{"formula": "HfPtSSe3", "sg": "P3m1", "case": "+4.5% shear strain between [11-20] and [0001]", "xc": "DFT-LDA", "D(E) averaged from about 0.2 eV below to about 0.2 eV above EF [states/eV per atom]": 0.139}
{"formula": "Hf4ZrSe10", "case": "sheet", "xc": "HSEsol", "theoretical Eg^dir [eV]": 1.291}
{"formula": "ScNbP2I2", "sg": "P2/m", "xc": "PBE+D3(BJ)", "density ρ [g/cc]": 5.213, "nearest-neighbor distance averaged over all atoms [Å]": 2.591, "a-axis length [Å]": 6.178, "b-axis length [Å]": 3.662, "unit-cell parameter c [Å]": 6.433, "conventional unit cell angle β [°]": 96.81}
{"formula": "strontium titanium trioxide (SrTiO3)", "sg": "Imma", "case": "-2.4% equibiaxial strain in (001)", "xc": "r2SCAN+rVV10", "average electron effective mass [m0]": 0.66, "measured": "SrTiO3 (Pm-3m): electron mass 1.8 mₑ (roughly, a density-of-states mass, at light doping, below 9 K, from the electronic specific heat, on Nb-doped single crystals)"}
{"formula": "TaW3O8", "sg": "Pmmm", "xc": "GGA-PBE", "theoretical band gap Eg [eV]": 0.00}
{"formula": "CuPt-ordered In2SbAs", "xc": "PET-OMat-S (machine-learned potential)", "average volume per atom [A^3/atom]": 33.1}
{"formula": "CuPt-ordered Ga2PAs", "xc": "DFT-LDA", "lowest Γ-point phonon frequency excluding acoustic modes (imaginary reported as negative) [cm⁻¹]": 68.48}
{"formula": "Nb2CN", "sg": "Imm2", "case": "+0.5% equibiaxial strain in (001)", "xc": "SevenNet-0 (machine-learned potential)", "average volume per atom [A^3/atom]": 11.6}